DFT results

| Compound | Space group | System | Functional | Remark | Mean atomic volume [Å3/atom] | expt. |
|---|---|---|---|---|---|---|
| Co4N | Pm-3m, No. 221 | +1.6% uniaxial strain along [111] | GGA-PBEsol | - | 9.9 | - |
| O8ScTa2Y | P2, No. 3 | - | SevenNet-0 (machine-learned potential) | - | 12.6 | - |
| As2Te3 | C2/m | - | r²SCAN+rVV10 | - | 29.2 | volume = 28.45 Å³/atom (diffraction) |
| AlAsIn3P3 | Cm, No. 8 | - | PET-OMAD-S (machine-learned potential) | - | 24.7 | - |
| AlAg | R-3m | - | EAM (force field) | doubtful: it relaxed to a cell whose proportions differ from the given one's by over 8% | 16.6 | - |
| Pb2SSe | R-3m, No. 166 | - | GGA-PBE | - | 28.5 | - |
| NTa | P63/mmc, No. 194 | -1.5% biaxial strain in the (0001) plane | r²SCAN+rVV10 | - | 10.5 | unstrained NTa (P63/mmc): volume = 9.89 Å³/atom (diffraction) |
| B3N2P | Cm, No. 8 | -2.4% uniaxial strain along [010] | GGA-PBEsol | - | 7.5 | - |
| Co7Mo3Ti3 | R3m, No. 160 | - | r²SCAN | - | 12.5 | - |
| CrTa | Cmmm, No. 65 | - | GGA-PBEsol | - | 14.6 | - |
| OSn | F-43m, No. 216 | - | LDA | - | 19.1 | OSn (P4/nmm): volume = 17.48 Å³/atom (diffraction) |
| BiFO | R-3m, No. 166 | -2.4% biaxial strain in the (0001) plane | SevenNet-l3i5 (machine-learned potential) | - | 15.7 | unstrained BiFO (P4/nmm): volume = 14.66 Å³/atom (diffraction) |
| TiTaS3Te | P3m1 | - | PBE+D3(BJ) | - | 20.1 | - |
| Al2CNiV3 | Fd-3m, No. 227 | - | GGA-PBE | - | 12.1 | - |
| Al2C3Si2Ta3 | R3m, No. 160 | -0.75% biaxial strain in the (10-10) plane | SevenNet-0 (machine-learned potential) | - | 13.1 | - |
| Hf2N5TiZr2 | R-3m, No. 166 | - | GGA-PBEsol | - | 11.1 | - |
| Tl | P63/mmc | at 4.5 GPa | PBE+D3(BJ) | - | 26.6 | Tl (P63/mmc) at ambient pressure: volume = 28.57 Å³/atom (297 K, diffraction) |
| CoO4V | Cmmm, No. 65 | - | GGA-PBE | - | 9.3 | - |
| ReO3-type O3W | - | - | r²SCAN | - | 13.8 | O3W (P21/c): volume = 13.24 Å³/atom (diffraction) |
| P2Zn3 | Ia-3, No. 206 | +1% biaxial strain in the (001) plane | GGA-PBE | - | 19.0 | unstrained P2Zn3 (P42/nmc): volume = 18.59 Å³/atom (diffraction) |
| trigonal Te | - | -1.2% uniaxial strain along [1-100] | LDA | - | 31.9 | unstrained Te (P3221): volume = 33.77 Å³/atom (diffraction) |
| Ni5Ge3 | C2/c | at 15 GPa | PW91 | - | 11.7 | - |
| NNb | Fm-3m, No. 225 | at 10 GPa | GGA-PBEsol | - | 10.2 | NNb (Fm-3m) at ambient pressure: volume = 10.50 Å³/atom (diffraction) |
| AuFeV2 | P4/mmm, No. 123 | at 8 GPa | GGA-PBEsol | - | 12.9 | - |
| Ge3Pt7Si5Ti | Pm, No. 6 | +1.5% uniaxial strain along [100] | LDA | - | 15.3 | - |
| Co3Ni3S3Sn4Te | Cm, No. 8 | -2.4% uniaxial strain along [010] | GGA-PBEsol | - | 15.8 | - |
| cubic MoO3Pb | - | - | PET-OMAD-S (machine-learned potential) | - | 12.6 | - |
| Al3CoCuNi | Cmcm, No. 63 | at 9 GPa | EAM (force field) | - | 12.4 | - |
| CN2Ta6 | P312, No. 149 | -0.8% biaxial strain in the (10-10) plane | PET-OMAD-S (machine-learned potential) | - | 13.1 | - |
| BaCaNb2O6 | P4/mmm, No. 123 | at 10 GPa | GGA-PBEsol | - | 12.4 | - |
| Hf3ZrO8 | Pmm2 | at 6 GPa | GGA-PBE | - | 10.8 | - |
| rhombohedral BiFeO3 | R3c, No. 161 | +1.5% biaxial strain in the (0001) plane | GGA-PBE | - | 13.0 | unstrained BiFeO3 (R3c): volume = 12.40 Å³/atom (10 K, diffraction) |